DFT results

[r²SCAN] YNaPb2S4 [P2/m], on the lattice of YNaSn2S4: computed minimum direct energy gap = 1.577 eV
[HSE] Bi₂TaNbO₈ [P2/c, No. 13]: computed minimum direct energy gap = 4.585 eV
[HSE06+D3(BJ)] C6H5I2N [P212121], -1% biaxial strain in the (010) plane: computed minimum direct energy gap = 3.806 eV
[mBJ] MgCdZnHgTe₄ [Pmm2, No. 25], +1% uniaxial strain along [010]: computed minimum direct energy gap = 1.515 eV
[GW (G₀W₀@r2SCAN)] GeSiCSn [I2₁2₁2₁, No. 24], +2% uniaxial strain along [010]: computed minimum direct energy gap = 1.350 eV
[LC-ωPBE] Si [P4₃2₁2, No. 96]: computed minimum direct energy gap = 6.321 eV, median optical transition energy = 8.116 eV [lab value: Si (Fd-3m): smallest direct gap 3.4 eV (298 K, at Γ)]
[DFT-LDA] Ga7AlTe3Se5 [P3m1], -0.75% biaxial strain in the (0001) plane: computed minimum direct energy gap = 0.573 eV
[GGA-PBEsol] Ag2ZnSc2S5 [Cm]: computed minimum direct energy gap = 1.451 eV
[DFT-LDA] Sn₂GeC [I4̄2d, No. 122] (remark: doubtful: the gap is so narrow that the bands may be crossed or inverted): computed minimum direct energy gap = 0.022 eV
[HSE] tetragonal SiS2 [I-42d], +3.6% shear strain between [110] and [001]: computed minimum direct energy gap = 4.383 eV, energy relative to the unstrained structure = 2.970 meV atom⁻¹, τ_shear = 1.171 GPa
[TASK] CdGePAs [I2₁2₁2₁, No. 24]: computed minimum direct energy gap = 1.192 eV
[HSE] SrLaBiZrO₆ [R3, No. 146]: computed minimum direct energy gap = 4.819 eV, median optical transition energy = 9.128 eV
[DFT-LDA] Ga₂F₃ [C2/m, No. 12], at 4 GPa: computed minimum direct energy gap = 2.782 eV
[HSE06+D3] COS [R3m], at 8 GPa: computed minimum direct energy gap = 5.299 eV
[HSE] RbLiTeBr₄Cl₂ [C2, No. 5], on the lattice of CsLiTeBr4Cl2: computed minimum direct energy gap = 3.509 eV
[GW (G₀W₀@r2SCAN)] Ge₂Bi₂S₅, two-dimensional crystal, on the lattice of Ge2Bi2Se5: computed minimum direct energy gap = 1.174 eV
[HSE06+D3(BJ)] Cu₂TiTe₃ [P2₁/m, No. 11], on the lattice of Cu2ZrTe3: computed minimum direct energy gap = 0.644 eV
[optB88-vdW] M'-type YTaO₄: computed minimum direct energy gap = 4.554 eV [lab value: YTaO4 (C2/c): optical gap 5.0 eV (single crystal, absorption edge from Tauc plots of polarized transmittance)]
[HSE12] PtSe2 [P21/c]: computed minimum direct energy gap = 2.281 eV
[HISS] C4HN5 [P21/c]: computed minimum direct energy gap = 5.639 eV, directionally averaged hole effective mass (harmonic mean) = 4.392 m₀
[HSE] LiLuO2 [I41/amd], +1.5% biaxial strain in the (110) plane: computed minimum direct energy gap = 5.587 eV
[HSE] HfGeO₄ [Cmmm, No. 65], -3.6% biaxial strain in the (100) plane, other dimensions held: computed minimum direct energy gap = 3.677 eV, median optical transition energy = 12.91 eV, energy relative to the unstrained structure = 60.46 meV atom⁻¹, mean in-plane stress σ_∥ (positive = tensile) = -26.94 GPa
[r²SCAN] Sr₃Al₃Si₂SbO₁₄ [P321, No. 150]: computed minimum direct energy gap = 4.927 eV
[vdW-DF3-opt2] Mg2STe [Pmc21]: computed minimum direct energy gap = 2.099 eV